Simulation summary

Task: estimate the anisotropic Eliashberg theory in PBEsol result for Pd2GaSi [Fm-3m].
Answer: T_c obtained by solving the anisotropic Eliashberg equations 4.4 K

Q: What does anisotropic Eliashberg theory in PBEsol give for Na2B3C3 [P-62m, No. 189]?
A: The T_c obtained by solving the anisotropic Eliashberg equations is 67.3 K.

Task: estimate the anisotropic Eliashberg theory in PBEsol result for TiNbC2 [P6_3/mmc, No. 194].
Answer: T_c obtained by solving the anisotropic Eliashberg equations 20.3 K

Task: estimate the anisotropic Eliashberg theory in PBEsol result for CrB-type YGe.
Answer: T_c obtained by solving the anisotropic Eliashberg equations 0.0 K

Q: What does anisotropic Eliashberg theory in PBEsol give for silver subfluoride (Ag2F)?
A: The T_c obtained by solving the anisotropic Eliashberg equations is 0.0 K.
As measured, it has a superconducting temperature of 0.066 K.

Q: What does anisotropic Eliashberg theory in PBEsol give for Lu4RuOs [P4/mmm, No. 123]?
A: The T_c obtained by solving the anisotropic Eliashberg equations is 0.0 K.

Task: estimate the anisotropic Eliashberg theory in PBEsol result for La3Ga [Pm-3m, No. 221].
Answer: T_c obtained by solving the anisotropic Eliashberg equations 11.7 K
As measured, it has a superconducting temperature of 5.84 K (Cu3Au type).

Q: What does anisotropic Eliashberg theory in PBEsol give for cubic Laves phase YIr2?
A: The T_c obtained by solving the anisotropic Eliashberg equations is 0.0 K.
In the lab, it shows a superconducting temperature of 1.38 K.